Computed values

R8 Ge (R-3), (11-20) surface, 11.1 Å film, hydrogen-capped by GGA-PBE => E_vac − E_VBM 4.32 eV
wolframite indium tantalate (P2/c), (001) face, 7.8 Å thin film by optB88-vdW => E_vac − E_VBM 6.61 eV
trigonal Al2InP2As (P3m1), (11-20) face, 8.0 Å thin film by HSEsol => E_vac − E_VBM 5.95 eV
hawleyite (cadmium sulfide), (110) face, 18.5 Å thin film by HSE06@PBE => E_vac − E_VBM 6.63 eV [expt.: CdS (phase not stated): ionisation energy = 6.7 eV (single crystal, (110) face, 1x1 surface)]
wurtzite magnesium oxide, (11-20) face, 8.3 Å thin film by HSE06@PBE => E_vac − E_VBM 6.96 eV [expt.: MgO (Fm-3m): ionisation energy = 9.1 eV (UPS)]
Hf2S3O (P21), (001) surface, 13.1 Å film by GGA-PBE => E_vac − E_VBM 5.37 eV
monoclinic Pd2TeSe3 (P21), (100) face, 6.1 Å thin film by r²SCAN => E_vac − E_VBM 5.25 eV
Mg2OsH6 (Fm-3m), (111) surface, 7.6 Å film by GGA-PBEsol => E_vac − E_VBM 5.16 eV
trigonal Al3Sb2As (P3m1), (11-20) face, 4.3 Å thin film by HSE06@PBE => E_vac − E_VBM 5.65 eV
ε-InSe (P-6m2), sheet, 3 layers by rSCAN => E_vac − E_VBM 5.80 eV
rhombohedral Sc2Se2Te (R3m), two-dimensional crystal, 3-layer by rev-vdW-DF2 (remark: doubtful) => E_vac − E_VBM 5.61 eV
tetragonal SnSi2 (I41/amd), (101) face, slab thickness 12.0 Å, H-passivated by r²SCAN => E_vac − E_VBM 4.46 eV
monoclinic hafnium oxide (P21/c), (010) face, 10.4 Å thin film by GGA-PBE => E_vac − E_VBM 3.68 eV
P2Se3 (P21/c), sheet, 1 layer by HSE => E_vac − E_VBM 6.01 eV
orthorhombic germanium monosulfide, two-dimensional crystal, 3-layer by rev-vdW-DF2 => E_vac − E_VBM 5.09 eV [expt.: GeS (orthorhombic (GeS-type, Pnma)): ionisation energy = 5.7 eV (photoemission)]
monoclinic AlGaAs2 (Cm), (010) face, 4.0 Å thin film by GGA-PBE => E_vac − E_VBM 5.28 eV
trigonal Cd2SSe (P3m1), (11-20) face, 8.4 Å thin film by GGA-PBEsol => E_vac − E_VBM 5.98 eV
AlB2P3 (Cmc21), (110) surface, 5.2 Å film by PBE0@PBE => E_vac − E_VBM 6.28 eV
monoclinic Sb4SeTe5 (P2/m), two-dimensional crystal, 2-layer by HSEsol => E_vac − E_VBM 5.15 eV
rhombohedral indium sulfide (R-3c), (10-11) face, 8.2 Å thin film by GGA-PBEsol => E_vac − E_VBM 6.73 eV
GeO2, (001) film, about 11 Å thick, with Se for the outermost O by GGA-PBE => E_vac − E_VBM 6.31 eV
monoclinic Mo2Te3S (Cm), two-dimensional crystal, 2-layer by vdW-DF-C09 (remark: doubtful) => E_vac − E_VBM 5.33 eV
orthorhombic Sn3MgO4 (Amm2), two-dimensional crystal, 1 ML by RPBE+D3 (remark: doubtful) => E_vac − E_VBM 5.21 eV
ZrTiO4 (C2/m), (100) surface, 10.4 Å film by GGA-PBE => E_vac − E_VBM 6.07 eV